Experimentally, CsCrCl3 (phase not stated) has an ordered moment of 3.2 μB (for Cr, neutron diffraction). LDA+U gives CsCrCl3 in C2/m (remark: not the ground state) a largest atomic spin magnetic moment of 3.781 μB.

PBEsol predicts that the neutral point defect V_Mo (site 3 of 3) in TiMo3CN3 in No. 156 (32-atom cell, from the pure elements) has a formation enthalpy of 2.68 eV.

SevenNet-0 (machine-learned potential) predicts that the (100) surface of TaNi3 in Pmmn (6.4 Å film) has a surface energy per unit area of 1.83 J m⁻².

PBE gives a neutral O vacancy (site 4 of 4) in YNbO4 in P21 (24-atom cell, from the pure elements) (remark: doubtful: it includes the strain energy of another functional's geometry) a formation enthalpy of 4.92 eV.

In the lab, PbCrO4 (P21/c) shows a volume of 14.62 Å³/atom (diffraction). PET-OMat-S (machine-learned potential) predicts that PbCrO4 in No. 65 has a cell volume per atom of 12.2 A^3/atom.

MACE-MPA-0 (machine-learned potential) gives the orthorhombic Bi2Se3 (001) surface in No. 62 (17.1 Å film) a surface energy per unit area of 0.20 J m⁻².

PBE predicts that the Sr2AgO4 (001) surface in No. 139 (12.5 Å film) (remark: doubtful) has a density of electronic states g(E) within roughly 0.2 eV on either side of the Fermi level of 0.184 states/eV per atom.

AM05 gives the neutral point defect Mg_i in Mg2STe in No. 156 (32-atom cell) a calculated widest band gap in the vicinity of the Fermi level of 1.323 eV and a calculated ε(lowest unoccupied) − ε(highest occupied) of 0.000 eV.

PBEsol gives HfZrGe4Si2O16 in No. 12 a hole eff. mass (directional harmonic avg.) of 1.670 mₑ and an energy of mixing ΔE_mix (reference states: HfGe2SiO8 and ZrGe2SiO8, both in space group P2/m) of 0.226 meV per atom.

PBEsol predicts that the neutral point defect V_As (site 1 of 6) in InGa4AlAs6 in No. 156 (36-atom cell) (remark: doubtful) has a cell spin magnetic moment of 0.249 μB and a largest atomic spin magnetic moment of 0.021 μB.

r2SCAN predicts that the point defect Au_Ni in Co3Ni2Si10 in No. 2 (1 in 4) has a density of electronic states g(E) within roughly 0.4 eV on either side of the Fermi level of 0.178 states/eV per atom.

PBE gives WIr3O8 in No. 71 a lattice parameter along the a axis of 6.329 Å, a cell parameter along the b axis of 6.481 Å and a unit-cell parameter c of 6.553 Å.

HSE06 gives the Na3ClI2 (11-20) surface in No. 164 (8.8 Å film) a valence band maximum below the vacuum level of 6.53 eV.

AM05 gives the (010) surface of SiGe in C2/c (11.8 Å film, hydrogen-capped) a valence band maximum below the vacuum level of 4.34 eV.

PET-OMAD-S (machine-learned potential) predicts that the hexagonal MoP (11-20) surface (8.0 Å film) has a surface energy per unit area of 2.55 J m⁻².

MACE-MPA-0 (machine-learned potential) predicts that the HfPdSi (010) surface in No. 62 (5.8 Å film) has a surface energy per unit area of 2.08 J m⁻².

rVV10 gives the (010) surface of YScInN3 in Imm2 (9.5 Å film) a calculated Eg^dir of 1.440 eV.

PET-MAD-S 1.6 (machine-learned potential) gives TiVGe2 in Imm2 (remark: doubtful: it relaxed to a cell whose proportions differ from the given one's by over 8%) a ΔHf of -0.27 eV atom⁻¹.

PBE gives a (100) film of BaMgGe (about 12 Å thick) (remark: doubtful) a density of electronic states g(E) within roughly 0.2 eV on either side of the Fermi level of 0.279 states/eV per atom.

HSE06 predicts that WMoSe3Te in No. 12 has a calculated bandgap energy of 1.18 eV.

r2SCAN gives NaLiAg2Cl4 in No. 25 (remark: doubtful: it includes the strain energy of another functional's geometry) an energy of mixing ΔE_mix (reference states: NaAgCl2 and LiAgCl2, both in space group Pmmn) of 8.445 meV per atom.

LDA gives the Ge2SbAuTe5 (11-20) surface in No. 156 (8.5 Å film) a density of electronic states g(E) within roughly 0.2 eV on either side of the Fermi level of 0.374 states/eV per atom.

LDA predicts that the (010) surface of TaVO5 in P21/m (3.7 Å film) (remark: doubtful: it includes the strain energy of another functional's geometry) has a surface energy per unit area of 0.69 J m⁻².

LDA gives the HfZr2N3 (001) surface in No. 139 (13.7 Å film) a density of electronic states g(E) within roughly 0.2 eV on either side of the Fermi level of 0.326 states/eV per atom.

In experiments on LiCl (Fm-3m), the longitudinal speed of sound is 5.273 km/s (rock salt, 295 K, Hill average of single-crystal constants, ultrasonic pulse), the transverse speed of sound is 3.052 km/s (rock salt, 295 K, Hill average of single-crystal constants, ultrasonic pulse) and the Debye temperature is 420 K (from measurements near half the Debye temperature). PET-OMat-S (machine-learned potential) predicts that B1 LiCl has a longitudinal wave velocity of the polycrystalline aggregate of 5.359 km/s, a transverse sound velocity vt of the polycrystalline aggregate of 3.147 km/s and a ΘD (elastic) of 403.9 K.

PW91 gives the neutral point defect V_Ca in CsCaH3 in No. 166 (under -1% of biaxial strain in the (111) plane (on the ordered crystal's own axes), 45-atom cell) a calculated widest band gap in the vicinity of the Fermi level of 2.873 eV and a calculated ε(lowest unoccupied) − ε(highest occupied) of 0.000 eV.

r2SCAN+D3(BJ) predicts that a sheet of Hf3SSe5 in Cm (1 layer) has an E_vac − E_CBM of 4.91 eV.

PBE gives InGaN2 in No. 26 a cell volume per atom of 13.9 A^3/atom.

optB86b-vdW predicts that a two-dimensional structure of ZrTiAs2Br2 in No. 10 (1 layer) (remark: doubtful: the k-mesh, or the interpolation on it, may be too coarse) has a density of electronic states g(E) within roughly 0.2 eV on either side of the Fermi level of 0.325 states/eV per atom.

MACE-MPA-0 (machine-learned potential) predicts that the BaNi2As2 (001) surface in No. 12 (7.8 Å film) has a surface energy per unit area of 0.57 J m⁻².

optB88-vdW gives the Ga3Al2P5 (11-20) surface in No. 160 (7.8 Å film) a valence band maximum below the vacuum level of 5.61 eV.

AM05 gives TaWSe4 in Pmmn (remark: doubtful) a density of electronic states g(E) within roughly 0.4 eV on either side of the Fermi level of 0.453 states/eV per atom.